First-principles data

MnCoNi14 (Amm2)
functional: HSE06 hybrid DFT
calculated band gap: 0.00 eV

Cd₂GeO₄ (I4̄2d, No. 122)
functional: r²SCANh
calculated band gap: 2.43 eV
expt.: Cd2GeO4 (amorphous): optical gap = 3.4 eV

Mn₂TaAl₅Ti (Cm, No. 8)
functional: DFT-LDA
calculated band gap: 0.00 eV

Al₂Ga₃N₄Sb (Cm, No. 8), +3% (001) biaxial strain
functional: DFT (PBEsol)
calculated band gap: 0.00 eV

Pb₅GaMn₆Zr (P6̄m2, No. 187)
functional: optB88-vdW
remark: not the ground state
calculated band gap: 0.00 eV

BaSr2Ti3O9 (P-3m1), +0.8% uniaxial strain along [11-20]
functional: DFT (PBEsol)
calculated band gap: 1.77 eV

LuYO₃ (Pnma, No. 62), -1.5% (100) biaxial strain
functional: HSE06 hybrid DFT
calculated band gap: 6.27 eV

TaGaO₄ (Pnc2, No. 30)
functional: HSE12
calculated band gap: 5.55 eV
expt.: TaGaO4 (P2/c): band gap = 4.61 eV (powder, diffuse reflectance)

α-NbO2 (I41/a), at 6 GPa
functional: HSE06 hybrid DFT
calculated band gap: 1.49 eV
expt.: NbO2 (I41/a) at ambient pressure: band gap = 0.88 eV

In₆Co (P4/mmm, No. 123), uniaxially strained by +2% along [100]
functional: HSE06 hybrid DFT
calculated band gap: 0.00 eV

AgLa₂Si (Fm3̄m, No. 225)
functional: r²SCAN+rVV10
calculated band gap: 0.00 eV

IrCaNaH₆ (I4̄m2, No. 119)
functional: HSE06 hybrid DFT
calculated band gap: 4.80 eV

SnSb₂Te₄ (R3̄m, No. 166), uniaxially strained by -0.75% along [11̄00]
functional: HSE06 hybrid DFT
calculated band gap: 0.50 eV

RhTeBr (P3m1, No. 156)
functional: DFT-LDA
calculated band gap: 0.42 eV

UPtP2 (P4/nmm)
functional: HSE06 hybrid DFT
calculated band gap: 0.00 eV

Pt₂SnV₂S₁₀ (Cm, No. 8), at the lattice parameters of V₂SnPt₂Se₁₀
functional: HSE06+D3(BJ)
calculated band gap: 0.00 eV